## α-lithium iridate in C2/m, #12, (0 1 0)-oriented surface, d$_{slab}$ = 12.6 Å
HSE results
calculated minimum direct band gap: 1.179 eV
expt.: bulk Li2IrO3 (C2/m): band gap 0.34 eV (optical conductivity onset)

## barium zinc chloride BaZnCl$_4$ in Pbcn, #60, (0 0 1)-oriented surface, d$_{slab}$ = 3.4 Å
r2SCAN+D4 results
calculated minimum direct band gap: 5.337 eV